Calculated properties

- AlCo2Mn in Fm-3m, biaxially strained by +2.4% in the (111) plane: DFT (PBEsol) total magnetic moment per atom 1.0 μB/atom [experimental value: unstrained AlCo2Mn (Fm-3m): saturation moment per atom = 1.002 μB (polycrystal, 4.2 K, magnetisation at 70 kOe)]
- NbAgCo3Ni in R3m: MS0 total magnetic moment per atom 0.5 μB/atom
- cubic Laves phase Co2La: rVV10 total magnetic moment per atom 0.4 μB/atom
- ZrNiO3 in R-3, biaxially strained by +0.5% in the (10-10) plane: DFT-LDA total magnetic moment per atom 0.4 μB/atom
- HfMnF6 in R-3: r2SCAN+rVV10 (remark: doubtful: it relaxed to a cell whose proportions differ from the given one's by over 8%) total magnetic moment per atom 0.6 μB/atom
- AuCrZr2 in Fm-3m, at the lattice parameters of Zr2MoAu: LDA (VWN) total magnetic moment per atom 0.0 μB/atom
- NiCu2O2 in R-3m: DFT (PBEsol) total magnetic moment per atom 0.2 μB/atom
- RuOsBaO6 in P312: LAK total magnetic moment per atom 0.0 μB/atom
- LaFeMnSi2 in I-4m2: DFT-LDA total magnetic moment per atom 0.5 μB/atom
- Al2Mn3Fe in P4/mmm: BLYP total magnetic moment per atom 1.5 μB/atom
- MnK2Cl4Br2 in I4/mmm: BLYP total magnetic moment per atom 0.3 μB/atom
- Sn2CdFeSbAs3 in Cm: HSEsol (remark: not the ground state) total magnetic moment per atom 0.5 μB/atom
- Mn2RuC6As6 in P-31m: DFT (PBEsol) total magnetic moment per atom 0.7 μB/atom
- Rb2MoOBr5 in I4mm: DD-PBE0 total magnetic moment per atom 0.1 μB/atom
- PdCo3Ni2 in P-6m2, biaxially strained by -1.5% in the (11-20) plane: optB88-vdW total magnetic moment per atom 1.1 μB/atom
- hexagonal cesium trichlorovanadate(II): WC (remark: not the ground state) total magnetic moment per atom 0.6 μB/atom
- BiVZr in I4/mmm: r2SCAN+D3(BJ)-ATM total magnetic moment per atom 0.2 μB/atom
- Co3Pt2 in R-3m: optB88-vdW total magnetic moment per atom 1.2 μB/atom
- MnMg4Se2Te3 in Imm2, at the lattice parameters of Cd4MnSe2Te3: r2SCAN meta-GGA total magnetic moment per atom 0.5 μB/atom
- VSn3S7Te in P3m1: rVV10 total magnetic moment per atom 0.1 μB/atom
- RhCuF4 in Cmmm: HSE06+D3(BJ) (remark: doubtful) total magnetic moment per atom 0.0 μB/atom
- Cu2NiRh in Pmm2: AM05 total magnetic moment per atom 0.2 μB/atom
- CrNa3H6 in R-3: PBEsol+SOC total magnetic moment per atom 0.3 μB/atom
- V2WC3 in Amm2: HSE12s total magnetic moment per atom 0.3 μB/atom